{"compound": "ruthenium", "system": "(0001)-plane biaxial strain: +1%", "method": "PBEsol", "volume [Å³ per atom]": 13.5, "measured": "unstrained Ru (P63/mmc): volume 13.55 Å³/atom (diffraction)"}
{"compound": "TiZrHf₂O₈", "space_group": "P4̄2m, No. 111", "system": "uniaxial strain ∥ [100]: -0.8%", "method": "MACE-MPA-0+D3(BJ) (machine-learned potential)", "volume [Å³ per atom]": 10.8}